Simulation summary

[LDA (VWN)] MnSe (P-3m1), +1% biaxial strain in the (0001) plane: largest spin moment on one atom = 3.924 μB
[DFT (PBEsol)] InY₃S₆ (Cmc2₁, no. 36), [100] axis strained uniaxially by -0.75% (remark: doubtful): hole mass (harmonic mean over directions) = 0.613 m_e
[EAM (force field)] PdFe₂Ti₃ (P4/mmm, no. 123): volume = 14.9 Å³/atom
[r2SCAN meta-GGA] ZrPt6Cu (P4/mmm), at 4 GPa: lattice constant a = 3.940 Å, lattice constant c = 7.799 Å, density = 18.17 g/cm³, mean distance to the nearest neighbour = 2.746 Å, shortest distance from Cu to its first shell of neighbours = 2.732 Å, longest distance from Cu to its first shell of neighbours = 2.786 Å
[r2SCAN meta-GGA] AgSi₂Sb₂As (Cc, no. 9): mean distance from the Sb site to its 4 nearest neighbours = 2.627 Å
[AM05] CoRb₂F₄ (I4/mmm, no. 139), FM: density of states within about 0.4 eV of the Fermi level = 0.526 states/eV per atom, spin polarisation near the Fermi level = -99.56 %, largest spin moment on one atom = 2.664 μB
[r2SCAN+rVV10] Sn₂Fe (I4/mcm, no. 140), (001)-plane biaxial strain: -2.4%: theoretical band gap = 0.00 eV
[BEEF-vdW] BaSiAs2O8 (C2/m) (remark: doubtful: it includes the strain energy of another functional's geometry): formation energy = -1.96 eV/atom
[HSE06 hybrid DFT] wurtzite CdTe, strained +4.5% in shear between [0001] and [112̄0]: theoretical band gap = 1.47 eV; vs experimental value: CdTe (wurtzite, P63mc): band gap = 1.53 eV (nanostructure, micro-photoluminescence)
[r2SCAN meta-GGA] Ni₅RuMoTa (Pmm2, no. 25): density of states within about 0.2 eV of the Fermi level = 1.132 states/eV per atom
[MS1] Zn₇Mo (Fm3̄m, no. 225): density of states within about 0.2 eV of the Fermi level = 0.265 states/eV per atom
[r2SCAN meta-GGA] Cu6Sn (R-3m): density = 9.102 g/cm³, mean distance to the nearest neighbour = 2.462 Å, lattice constant a = 4.160 Å, lattice constant c = 18.26 Å, mean distance from the Cu site to its 14 nearest neighbours = 2.733 Å
[r2SCAN0] BiNa₂Cs (Fm3̄m, no. 225): volume = 33.7 Å³/atom
[PET-MAD-S 1.6 (machine-learned potential)] Ni₂Co₂IrSi₁₀ (R3m, no. 160), under 3 GPa pressure: volume = 13.0 Å³/atom
[r2SCAN meta-GGA] YPd2Sb (Fm-3m): formation energy = -0.91 eV/atom
[r2SCAN meta-GGA] GaAlNb₆C₂ (Amm2, no. 38): lattice constant a = 8.468 Å, lattice constant b = 3.264 Å, lattice constant c = 10.81 Å, density = 7.539 g/cm³, mean distance to the nearest neighbour = 2.289 Å, shortest distance from Nb to its first shell of neighbours = 2.178 Å
[PBEsol+DMFT] MnNa₂F₆ (C2/m, no. 12), lattice fixed to that of Ag₂MnF₆: largest lasting moment of a d shell in the paramagnet = 2.962 μB, largest instantaneous moment of a d shell = 3.112 μB
[rSCAN] Mo4NiGaC2 (P-6m2): volume = 12.8 Å³/atom
[DFT-LDA] Li8In (I4/mmm) (remark: doubtful: it includes the strain energy of another functional's geometry): formation energy = -0.13 eV/atom
[N12] Co₂Zr₃Sc₂ (C2/m, no. 12), under 3 GPa pressure: density of states within about 0.2 eV of the Fermi level = 1.193 states/eV per atom
[DFT (PBEsol)] TaLaPb₂O₆ (C2/m, no. 12): formation energy = -2.38 eV/atom
[DFT (PBEsol)] CrZrSi₄C₆ (Pmm2, no. 25): density = 4.051 g/cm³, mean distance to the nearest neighbour = 1.904 Å, lattice constant a = 3.116 Å, lattice constant b = 3.154 Å, lattice constant c = 13.66 Å, mean distance from the Cr site to its 4 nearest neighbours = 1.881 Å
[r2SCAN meta-GGA] Ag₂BaSi (R3m, no. 160): formation energy = -0.17 eV/atom
[r2SCAN+D3(BJ)] MoW₃S₇Te (P3m1, no. 156): theoretical band gap = 0.36 eV
[MACE-MPA-0 (machine-learned potential)] Al₂Co₂Y (I4/mmm, no. 139): lowest optical phonon at the zone centre (negative if imaginary) = 131.9 cm⁻¹
[PET-OMAD-S (machine-learned potential)] PtF₄ (I4₁md, no. 109), [110] axis strained uniaxially by +0.75%: energy relative to the unstrained cell = 0.077 meV/atom, uniaxial stress, positive in tension = 0.199 GPa
[SCAN+rVV10] SnO (Pca2₁, no. 29): onset of strong absorption (10 per μm) = 2.855 eV, reflectance at 589 nm = 24.13 %, refractive index at 589 nm = 2.931, extinction coefficient at 589 nm = 0.000, refractive index at 193 nm = 1.526, extinction coefficient at 193 nm = 1.260; vs experimental value: SnO (P4/nmm): refractive index = 2.78 (at 589 nm)
[r2SCAN+D3(BJ)] ClBr (P21/c): density = 3.005 g/cm³, mean distance to the nearest neighbour = 2.170 Å, lattice constant a = 9.174 Å, lattice constant b = 3.944 Å, lattice constant c = 7.355 Å, β of the conventional cell = 106.6 °
[N12] MoPO5 (C2/c), at 2 GPa: volume = 12.1 Å³/atom; vs experimental value: MoPO5 (Cc) at ambient pressure: volume = 12.23 Å³/atom (300 K, diffraction)
[DFT-LDA] AuPt₄Mn₅ (P4/mmm, no. 123), FM: net magnetic moment = 2.13 μB/atom
[DFT (PBEsol)] Ag₃Li₂KO₆ (C2/m, no. 12) (remark: doubtful): hole mass (harmonic mean over directions) = 3.971 m_e
[PET-OMAD-S (machine-learned potential)] PbPd₅P (P4/mmm, no. 123): lowest optical phonon at the zone centre (negative if imaginary) = 72.66 cm⁻¹